Crystal, Symmetry, Case, Functional, V/N [Å3/atom], experiment
Ba4BiAs, Cmcm, +1.5% biaxial strain in the (100) plane, GGA-PBE, 43.4, -
Fe2CoNi, P4/mmm, -, GGA-PBEsol, 11.0, -
MoTiZr₂Si₈, P2, +2% [100] uniaxial strain, PET-OMat-S (machine-learned potential), 15.3, -
NbKO₃, C2/m, -, r2SCAN+D3(BJ)-ATM, 15.7, NbKO3 (P4mm): volume 12.98 Å³/atom (diffraction)